- rhombohedral Ir3Ta (R-3m, no. 166): r2SCAN V/N 15 Å³/atom [lab value: Ir3Ta (Pm-3m): volume = 14.70 Å³/atom (diffraction)]
- C4H12P10S8 (P-1), at 2 GPa: r2SCAN+D3(BJ) V/N 15 Å³/atom
- Zr2Ti2Si3GeTe4 (Fmm2): PBEsol V/N 20 Å³/atom
- monoclinic Fe2HfYCGe2 (Cm, no. 8): PET-OMat-S (machine-learned potential) V/N 15 Å³/atom